r2SCAN+U predicts that BCuO4Si (#82) (temperature: 300) has a κL along c at 300 K (r2SCAN+U, phonon BTE) of 8.44 W/(m·K).
r2SCAN+U gives BaCu2O4 (#69) (temperature: 300) a κL along c at 300 K (r2SCAN+U, phonon BTE) of 6.22 W/(m·K).
r2SCAN+U gives Be2CoCuO4 (#164) (temperature: 300) a κL along c at 300 K (r2SCAN+U, phonon BTE) of 61.76 W/(m·K).
r2SCAN+U gives delafossite CuO2Rh (#166) (temperature: 300) a κL along c at 300 K (r2SCAN+U, phonon BTE) of 67.25 W/(m·K).
In experiments on CoLiO2 (R-3m), the thermal conductivity is 4 W/(m K) (polycrystal, 280 K, steady-state). r2SCAN+U predicts that HT-CoLiO2 (temperature: 300, grain: 20) has a κL along c at 300 K (r2SCAN+U, phonon BTE) of 8.46 W/(m·K).
r2SCAN+U gives CuLiO2 (#87) (temperature: 300) a κL along c at 300 K (r2SCAN+U, phonon BTE) of 83.80 W/(m·K).
r2SCAN+U gives Lu2Ni2O7 (Fd-3m) (temperature: 300) a κL along c at 300 K (r2SCAN+U, phonon BTE) of 8.36 W/(m·K).